Simulation summary

| Crystal | Space group | System | Theory | Remark | Result | experiment |
|---|---|---|---|---|---|---|
| InTe | R-3m | -2.4% biaxial strain in the (0001) plane | rev-vdW-DF2 | - | cell volume per atom 35.2 Å3/atom | unstrained InTe (Fm-3m): volume = 29.22 Å³/atom (diffraction) |
| titanium platinum silicide TiPtSi | F-43m | - | LDA | - | total energy with respect to the Pnma structure 84.57 meV per atom | - |
| potassium lithium arsenide K2LiAs | R3m | - | HSE06 | without LO-TO splitting | top zone-centre optical mode 279 cm-1 | - |
| nickel indium germanide NiInGe | F-43m | - | PBEsol | - | c44 28.97 GPa; direction-averaged ωp 6.731 eV; direction-averaged ρλ 10.50 10⁻¹⁶ Ω m²; VRH Poisson's ratio 0.353; longitudinal wave speed cL in a polycrystal 4.329 km/s; speed of sound (shear waves, polycrystal) 2.063 km/s | - |
| SrMgAg2In2 intermetallic | P-3m1 | - | PET-MAD-S 1.6 (machine-learned potential) | - | min. optical phonon freq. at Γ (imag. as negative) 44.78 cm-1 | - |
| strontium bismuth sulfide Sr2Bi2S5 | C2/m | - | PBEsol | - | orientationally averaged electronic relative permittivity εr,∞ 9.664; directionally averaged long-wavelength refractive index 3.109 | - |
| PtCd2 intermetallic | Fm-3m | - | r2SCAN | - | lattice parameter a 6.379 Å; crystal density 10.74 g cm⁻³; ⟨dNN⟩ 2.762 Å; Pt–neighbour distance averaged over the 8 closest atoms 2.762 Å | - |
| hafnium molybdenum germanide HfMoGe4 | C2/m | - | r2SCAN | without LO-TO splitting | top zone-centre optical mode 224 cm-1 | - |
| Mn3PtN antiperovskite | - | - | PBEsol | not the ground state | D(E) averaged from about 0.2 eV below to about 0.2 eV above EF 1.225 states/eV per atom; spin polarization ratio near the Fermi energy 25.83 %; maximum atom-resolved spin moment 2.190 μ_B | - |
| Sr2ScO3Cl | P4/nmm | +3% uniaxial strain along [110], other dimensions held | SevenNet-l3i5+D3(BJ) (machine-learned potential) | - | ΔE vs. the undeformed cell 7.611 meV per atom; longitudinal stress in uniaxial tension (+) or compression (−) 4.724 GPa | - |
| Mg4Si3GeN8 | P1 | +2.4% uniaxial strain along [010] | r2SCAN | - | static k value 8.5 | - |
| Mg2SiGeO6 | C2/m | - | TASK | - | effective mass of electrons 0.45 m_e | - |
| ScRuCo2C | P4/mmm | +1% biaxial strain in the (001) plane | PET-OMat-S (machine-learned potential) | without LO-TO splitting | top zone-centre optical mode 565 cm-1 | - |
| In2Ga6Se7S | P3m1 | - | CAM-B3LYP | - | calculated bandgap 3.97 eV | - |
| MgLu3Y2 intermetallic | P4/mmm | - | HSE06 | without LO-TO splitting | top zone-centre optical mode 207 cm-1 | - |
| barium ruthenium phosphide BaRuP | P4/nmm | - | PBEsol | - | min. optical phonon freq. at Γ (imag. as negative) 62.31 cm-1 | - |
| CuPN2 | I-42d | - | r2SCAN+D3(BJ) | - | calculated bandgap 2.12 eV | - |
| CsAgF5 | C2/m | - | r2SCAN | - | cell volume per atom 17.9 Å3/atom | - |
| Sc3RhNi2 | P4/mmm | - | r2SCAN+rVV10 | - | cell volume per atom 15.8 Å3/atom | - |
| SbAuNiSn | P3m1 | - | SCAN+rVV10 | - | E_f -0.26 eV atom⁻¹ | - |
| B6Sb5P | P31m | +3% shear strain between [11-20] and [0001] | PBEsol | doubtful | orientationally averaged electronic relative permittivity εr,∞ 11.23; directionally averaged long-wavelength refractive index 3.351 | - |
| Ta3RuCd2 intermetallic | P4/mmm | - | PET-OMat-S (machine-learned potential) | - | bulk elastic modulus 141 GPa | - |
| Ba2GaTe4 | P21/m | - | HSE06 | - | calculated bandgap 0.00 eV | - |
| orthorhombic copper germanium selenide | - | -0.5% biaxial strain in the (010) plane | r2SCAN | - | cell volume per atom 21.4 Å3/atom | unstrained Cu2GeSe3 (Cc): volume = 21.48 Å³/atom (293 K, diffraction) |
| francium lutetium telluride FrLuTe2 | P63/mmc | - | r2SCAN+SOC | - | cell volume per atom 39.1 Å3/atom | - |
| rubidium lutetium sulfide RbLuS2 | P63/mmc | - | SOGGA | - | min. optical phonon freq. at Γ (imag. as negative) 39.50 cm-1 | - |
| KLaGe2O6 | Imm2 | - | LDA | without LO-TO splitting | top zone-centre optical mode 785 cm-1 | - |
| Sc3Mn2Pd intermetallic | P4/mmm | - | SevenNet-0 (machine-learned potential) | doubtful: it relaxed to a cell whose proportions differ from the given one's by over 8% | min. optical phonon freq. at Γ (imag. as negative) 50.17 cm-1 | - |
| ordered Cd0.25Hg0.75O | Pm | - | r2SCAN+D3(BJ) | - | cell volume per atom 15.3 Å3/atom | - |
| Hg2Mg3S2Te3 | R3m | - | r2SCAN | - | E_f -0.78 eV atom⁻¹ | - |
| zinc tantalum boride ZnTa3B8 | P6/mmm | - | HSE06 | - | E_f -0.48 eV atom⁻¹ | - |
| ordered Ga0.5Al0.5P | Pmn21 | - | LDA | - | cell volume per atom 19.9 Å3/atom | - |